Calculated properties

HSE06+D3(BJ) gives Pt3SSe2Te3 (P3m1) (+2% uniaxial strain along [1-100]) a computed band gap of 0.0 eV.
vdW-DF3-opt2 predicts that Si3Ge2Sn (I-4m2) has a computed band gap of 0.2 eV.
MN12-SX predicts that Mg₂LaNbO₆ (I4/m) has a computed band gap of 2.8 eV.
optB88-vdW predicts that LiHg₂BSe₄ (I4̄) ((001)-plane biaxial strain: +3%) has a computed band gap of 0.4 eV.
GGA-PBEsol predicts that LiInTe2 (P-3m1) (+0.75% uniaxial strain along [11-20]) (remark: doubtful: the gap is so narrow that the bands may be crossed or inverted) has a computed band gap of 0.1 eV. As measured, unstrained LiInTe2 (chalcopyrite, I-42d) has a band gap of 1.46 eV.
r2SCAN+SOC predicts that Sc₄Nb₃Se (Cmmm) has a computed band gap of 0.0 eV.
LDA (VWN) predicts that phosphorus (Amm2) ((001)-plane biaxial strain: +2%) has a computed band gap of 0.8 eV. When unstrained P (orthorhombic layered black phosphorus, Cmce) is measured, the band gap is 0.3 eV (electrical measurements).
vdW-DF-cx predicts that HfZr3Cu2 (P4mm) (on the lattice of HfZr3Au2) has a computed band gap of 0.0 eV.
PBEsol+D3 predicts that ordered Mg₀.₇₅Cd₀.₂₅O (Pmmm) has a computed band gap of 1.8 eV.
r2SCAN+SOC gives Pb4GeSn3 (Cmm2) (+2.4% uniaxial strain along [001]) a computed band gap of 0.0 eV.
HSE gives CdPbF₆ (R3̄) (remark: doubtful: it relaxed to a cell whose proportions differ from the given one's by over 8%) a computed band gap of 4.3 eV.
HSE gives CsRbSn₂O₃ (R3̄m) ((101̄0)-plane biaxial strain: -1.6%) a computed band gap of 1.8 eV.
HISS gives CdMg₃ZnS₂Te₃ (Cm) a computed band gap of 2.5 eV.
HSE predicts that KAcPH (P4/nmm) has a computed band gap of 1.4 eV.
r²SCAN predicts that InGaZnO4 (R3m) (-2% biaxial strain in the (0001) plane) has a computed band gap of 1.7 eV. In the lab, unstrained InGaZnO4 (R-3m) shows a band gap of 3.27 eV (powder, optical gap).
HSE gives HgZnSe2 (P-4m2) (at 3 GPa) a computed band gap of 1.0 eV.